Benchmark for Cd(H2PO3)2·H2O (P-1)

Volume
- calculated, r²SCAN+rVV10: 10.11 Å³/atom
- measured: 10.47 Å³/atom (diffraction)